DFT results

Compound  Symmetry  System  Method  Remark  Result  experimental value
ordered GeS₀.₅Se₀.₅  R3̄m  -  PBEsol  -  heat of formation -0.26 eV per atom  -
Ca1 F6 Pd1  R3̄  -  optB88-vdW  -  atomic volume 13.9 Å^3/atom  volume 14.18 Å³/atom (diffraction)
Ba2 Si1 Te4  P2₁/m  -  HSE06  -  length of lattice vector a 7.609 Å; unit-cell edge length b 7.658 Å; lattice parameter c 9.642 Å; density 5.067 g/cm^3; avg. NN distance rNN 2.784 Å; lattice parameter β (conventional cell) 108.4 °  density 5.22 g/cm³ (monoclinic)
ordered AgAl₀.₅In₀.₅  R3m  -  PBEsol  without LO-TO splitting  top zone-centre optical mode 259 1/cm  -
ZrVGa  I4/mmm  on the lattice of ZrVSn  HSE06  -  computed Eg 0.00 eV  -
Sb2 Sn1 Te4  R3̄m  -1% [11̄00] uniaxial strain  rVV10  -  frequency of the lowest Γ-point optical mode (negative values denote imaginary frequencies) 32.86 1/cm  -
Ca2 In1 Pd3  R3̄m  -  r2SCAN+D3(BJ)-ATM  -  atomic volume 20.0 Å^3/atom  -
La5 Pd1 Sn2  I4/mmm  -  PBEsol  -  atomic volume 28.0 Å^3/atom  -
O1 S2 Sr3  P3̄m1  -  PBEsol  -  heat of formation -2.32 eV per atom  -
N2 Si1 Zn1  R3m  under an applied pressure of 5 GPa  r2SCAN  -  length of lattice vector a 3.030 Å; lattice parameter c 15.43 Å; density 4.934 g/cm^3; avg. NN distance rNN 1.764 Å; d_min(N–first shell) 1.636 Å; maximum distance from N to its first-shell neighbors 2.074 Å  -
Co2PtPdSi2  P4mm  +2.25% uniaxial strain along [110]  r2SCAN  -  atomic volume 12.7 Å^3/atom  -
AuBiF4  I41/amd  -  HSE06  -  computed Eg 3.53 eV  -
Ni1 Pd1 Si2  Pmn2₁  at the lattice parameters of CoNiSi₂  MS-PBEl  -  electronic density of states near the Fermi level (within about 0.2 eV) 0.258 states/eV per atom  -
Al2S2Te  I41md  -  PBEsol  without LO-TO splitting  top zone-centre optical mode 474 1/cm  -
Bi3 I1 O4  P4/mmm  -  r2SCANh  -  computed lowest direct bandgap 2.686 eV  -
Sr2SnO2SeS  Cm  -  r2SCAN  -  d_min(Sn–first shell) 1.983 Å; maximum distance from Sn to its first-shell neighbors 1.985 Å  -
In1 Pd2  P1̄  -  PBEsol  -  electronic density of states near the Fermi level (within about 0.4 eV) 0.328 states/eV per atom  -
CuPt-ordered GaAlAs2  R3m  at 1.5 GPa  PET-OMAD-S (machine-learned potential)  -  average κL at 300 K 32.21 W/m·K; phonon thermal conductivity perpendicular to the c-axis at 300 K 33.06 W/m·K; lattice thermal conductivity κL along c at 300 K 30.52 W/m·K; average κL at 300 K (isotopically pure) 32.58 W/m·K  Al0.5Ga0.5As (alloy, F-43m) at ambient pressure: thermal conductivity 11 W/(m K) (alloy)
Cu1 Rh1 Ta4  Cmmm  -  OFR2  -  electronic density of states near the Fermi level (within about 0.2 eV) 0.970 states/eV per atom  -
Ga2Se3  C2/m  -  r2SCAN+D3(BJ)  -  atomic volume 25.1 Å^3/atom  Ga2Se3 (Cc): volume 24.56 Å³/atom (diffraction)
Cd2 Pb1 Rb2 Se4  C2/m  +1% [010] uniaxial strain  WC  -  E_strained − E_unstrained 0.417 meV atom⁻¹; σ_uniaxial (tensile > 0) 0.442 GPa  -
Ge1 Sc1  Cmcm  under +1.5% shear between [001] and [100]  BLYP  -  electronic density of states near the Fermi level (within about 0.2 eV) 0.567 states/eV per atom; mean magnitude of the group velocity on the Fermi surface 4.015 10⁵ m/s; E_strained − E_unstrained 1.117 meV atom⁻¹; shear stress σs 1.184 GPa  -
Cr1 Cu1 Te4  P2/m  +1.5% (100) biaxial strain  LDA  -  net spin moment 0.44 μ_B/atom  -
Al1 Li1 O4 Si1  I4̄  -  r2SCAN  -  heat of formation -3.04 eV per atom  Al1 Li1 O4 Si1 (eucryptite): formation enthalpy -3.141 eV/atom (298 K)